{"compound": "BaHf(BO3)2 (0001)", "space_group": "No. 148", "method": "r2SCAN meta-GGA", "ionization energy [eV]": 4.31}
{"compound": "AgIn32As7P24", "space_group": "Cmm2", "method": "r2SCAN+rVV10", "formation energy [eV/atom]": -0.30}
{"compound": "Pb3(BO3)2", "space_group": "No. 12", "method": "r2SCAN meta-GGA", "formation energy [eV/atom]": -1.89}
{"compound": "NbV", "space_group": "Pm-3m", "experiment": "NbV (alloy, Im-3m): shear modulus 39.7 GPa (Hill average of constants from in-situ neutron diffraction), Young's modulus 109.7 GPa (Hill average of constants from in-situ neutron diffraction)", "method": "r2SCAN meta-GGA", "shear modulus [GPa]": 35, "Young's modulus [GPa]": 97}
{"compound": "Ba2CuScO4", "space_group": "P4/mmm", "method": "HSE06 hybrid DFT", "volume [Å³/atom]": 17.0}
{"compound": "HfZr2Se6 (0001)", "space_group": "No. 164", "method": "r2SCAN meta-GGA", "surface energy [J/m2]": 0.04}
{"compound": "Ca2GaSbO6 (010)", "space_group": "No. 14", "method": "r2SCAN meta-GGA", "surface energy [J/m2]": 1.50}
{"compound": "Ta2Si", "space_group": "No. 70", "experiment": "Ta2Si (I4/mcm): formation enthalpy -127 kJ/mol (298 K)", "method": "r2SCAN meta-GGA", "formation energy [eV/atom]": -0.60}
{"compound": "Ti6N5", "space_group": "No. 12", "method": "r2SCAN meta-GGA", "remark": "the magnetic order is undecided", "net magnetic moment [μB/atom]": 0.03}
{"compound": "ZnNiSi2O6", "space_group": "No. 15", "method": "r2SCAN+U", "shear modulus [GPa]": 63, "Young's modulus [GPa]": 158}
{"compound": "HoCr2Ge2C", "space_group": "P4/mmm", "method": "r2SCAN meta-GGA", "remark": "4f moments left out", "net magnetic moment [μB/atom]": 0.00}
{"compound": "AlTiN2", "space_group": "No. 166", "system": "dilute limit of Ga doping", "method": "r2SCAN meta-GGA", "heat of solution of Ga [eV]": 0.61, "heat of solution of Ga at saturation [eV]": 0.89, "change of volume by one atom of Ga [Å³]": 2.5}